When CsNa2BiBr6 in R3 (+2.4% biaxial strain in the (0001) plane, other dimensions held) is calculated with MN15-L, the calculated smallest valence-to-conduction band gap at the same k-point is 4.062 eV.
When HgTa2O6 in Imm2 is calculated with DD-PBE0, the calculated smallest valence-to-conduction band gap at the same k-point is 3.374 eV.
We ran HLE17 on GePbN2O in Cm and found that its calculated smallest valence-to-conduction band gap at the same k-point is 1.348 eV.
When LiHfNO in Pmmn (on the lattice of LiTiNO) is calculated with GGA-PBEsol, the calculated smallest valence-to-conduction band gap at the same k-point is 1.019 eV.
We ran HSE on orthorhombic perovskite BaTiO3 and found that its calculated smallest valence-to-conduction band gap at the same k-point is 4.180 eV. Experiment gives BaTiO3 (P4mm) a smallest direct gap of 3.05 eV (298 K, optical absorption).
When Cd5ZnSe6 in P3m1 is calculated with B3LYP+SOC, the calculated smallest valence-to-conduction band gap at the same k-point is 1.611 eV.
We ran HSE on BaCa2I6 in R-3m and found that its calculated smallest valence-to-conduction band gap at the same k-point is 4.558 eV.
We ran HISS on Cd5ZnS4Te2 in P3m1 and found that its calculated smallest valence-to-conduction band gap at the same k-point is 1.011 eV and its hole conductivity effective mass (directional harmonic mean) is 0.339 m₀.
We ran HSE on Ga5SbAs4 in I-4 and found that its calculated smallest valence-to-conduction band gap at the same k-point is 1.106 eV.
We ran HSE on α-SnS (-2% uniaxial strain along [001]) and found that its calculated smallest valence-to-conduction band gap at the same k-point is 1.698 eV. In the lab, unstrained SnS (alpha-SnS, orthorhombic Pnma) shows a smallest direct gap of 1.3 eV (single crystal, 300 K, spectroscopic ellipsometry).
When ZnGa2S2Te2 in C2 is calculated with HSE, the calculated smallest valence-to-conduction band gap at the same k-point is 1.804 eV, the G_VRH is 24.23 GPa, the Hill Young's modulus EH is 60.47 GPa, the ν (Hill average) is 0.248, the longitudinal wave speed cL in a polycrystal is 3.901 km/s and the polycrystalline shear wave velocity is 2.259 km/s.
We ran r²SCAN on KCdP in P4/nmm and found that its calculated smallest valence-to-conduction band gap at the same k-point is 1.052 eV.